crystal & space group & system & functional & remark & result & experiment \\
\hline
MgPSe2S & C2/m & - & HSE06+D3 & - & net spin moment 0.00 Bohr magnetons per atom & - \\
Sc3SnC & Pm-3m, cubic & - & r²SCAN+rVV10 & - & volume 18.4 Å³/atom & - \\
CaGa2Sb2O7 & R32, rhombohedral & - & r²SCAN & - & mass per unit volume 4.67 g/cm3; decomposition energy (negative if stable) 56 meV/atom; cohesion energy 4.72 eV per atom & - \\
Ca3Al2O6 & R-3 & - & an estimate of Ce³⁺'s light (r²SCAN+U ΔSCF and a learned potential's force constants, scaled to measurement) & in a strongly distorted host & estimated Ce³⁺ 5d–4f photoluminescence (PL) energy 2.66 eV & - \\
La3Si(010) slab & Pnma, orthorhombic & - & r²SCAN & - & γ_surf 0.84 J/m^2 & - \\
CaIn2 & P63/mmc, hexagonal & - & r²SCAN+rVV10 & - & modulus of rigidity (G) 36 GPa; Young modulus 86 GPa & - \\
BeCdSi2P4 & I-4, tetragonal & - & HSE06 with spin-orbit coupling where it matters, averaged at 300 K, over all directions & - & average hole effective mass (HSE06) 0.52 m_0 & - \\
YCo2Ge2 & I4/mmm, tetragonal & - & r²SCAN & - & volume 15.8 Å³/atom & - \\
ScAl26P27 & F-43m, cubic & - & B3LYP & - & mass per unit volume 2.30 g/cm3; decomposition energy (negative if stable) 25 meV/atom & - \\
Zr5Sn3 & P63/mcm, hexagonal & - & RPBE & - & ΔE_H (RPBE) -1.356 eV & - \\
W3Re & Fm-3m & - & GGA-PBEsol & - & volume 15.4 Å³/atom & - \\
Sc5Sb2 & Cmcm, orthorhombic & - & r²SCAN+rVV10 & - & enthalpy of formation -0.76 eV per atom & - \\
L12 PdCu3 & Pm-3m, cubic & - & r²SCAN & - & enthalpy of formation -0.10 eV per atom & - \\
Sb(TeO3)Cl(100) slab & Pnma, orthorhombic & - & r²SCAN+rVV10 & - & γ_surf 0.31 J/m^2 & - \\
PtZn15Sn16Sb32 & P-4, tetragonal & - & HSEsol & - & net spin moment 0.00 Bohr magnetons per atom & - \\
CePd2As2(103) slab & I4/mmm, tetragonal & - & r²SCAN & - & E_vac − EF 3.93 eV & - \\
lithium gallium selenide & I-42d, tetragonal & - & r²SCAN+rVV10 & - & mass per unit volume 4.24 g/cm3; cohesion energy 3.56 eV per atom & LiGaSe2 (Pna21): density = 4.24 g/cm³ (single crystal, calculated from X-ray cell) \\
FeNi2 & I41/amd, tetragonal & - & r²SCAN & - & mass per unit volume 8.73 g/cm3; decomposition energy (negative if stable) 15 meV/atom; cohesion energy 4.76 eV per atom; electronic DOS g(EF) 0.95 per eV per atom & FeNi2 (awaruite, Pm-3m): density = 8.1 g/cm³ (natural mineral, specific gravity, minor Co, S and SiO2) \\
gamma-Ba4Ta2O9 & P63/m, hexagonal & - & r²SCAN+rVV10 & - & bulk elastic modulus 87 GPa & - \\
Na2Fe2Ge2N & C2/m, monoclinic & - & r²SCAN & - & enthalpy of formation -0.10 eV per atom & - \\
HfAu2 & I4/mmm & - & GGA-PBEsol & - & bulk elastic modulus 177 GPa & - \\
La2Ga4O9 & Pbam, orthorhombic & - & HSE & - & calculated smallest direct gap 4.53 eV & - \\
PrNi2Ge2 & I4/mmm, tetragonal & - & r²SCAN & - & bulk elastic modulus 120 GPa & - \\
In9As8N & P1, triclinic & - & r²SCAN & - & mass per unit volume 5.69 g/cm3; decomposition energy (negative if stable) 53 meV/atom; cohesion energy 3.05 eV per atom; electronic DOS g(EF) 0.00 per eV per atom & - \\
Mn3MoSe6 & R-3, rhombohedral & - & r²SCAN & - & largest atom-resolved magnetic moment 3.97 μ_B; volume magnetization μ0M 0.52 T; magnitude of the spin polarization at the Fermi level 49 % & - \\
CdAl4Sb4S & R3m, rhombohedral & - & DD-r²SCANH with spin-orbit coupling & - & calculated band gap 1.29 eV & - \\
orthorhombic silver indium sulfide(110) slab & - & - & r²SCAN+rVV10 & - & γ_surf 0.56 J/m^2 & - \\
Ti4CN3 & R-3m & (01-18) surface & the study of adsorption in HSE06 (starting from r²SCAN's structures) & - & chlorine adsorption energy calculated with the HSE06 hybrid functional -1.534 eV & - \\
Lu7Pd2Te2 & Imm2, orthorhombic & O_i & r²SCAN & - & binding energy of a single interstitial O atom 5.89 eV; relaxation volume of one O interstitial 6.2 Å^3; O-induced change in net cell magnetic moment (one atom added) 1.66 μ_B & - \\
Y2Ti3O9 & Pnma & - & the study of doping limits (r²SCAN, against HSE06's band edges) & - & n-type doping limit below the CBM 0.06 eV; E_pin(p-type) − E_VBM 2.49 eV & - \\
Ga4GeS4 & Pa-3, cubic & - & r²SCAN & - & vertical energy gap from the conduction band edge to the next band up 0.31 eV; closest approach in energy of the top valence band to the next lower band around the VBM 0.00 eV; hole effective mass in the lightest direction 1.03 m_0; hole effective mass in the heaviest direction 1.03 m_0; energy separation between the VBM and the opposite-spin valence band edge 0.00 eV; energy separation between the highest and second-highest valence bands at the VBM k-point 0.00 eV & - \\
Rb3AuSn4 & Pmmn & - & r²SCAN+rVV10 & - & volume 38.3 Å³/atom & - \\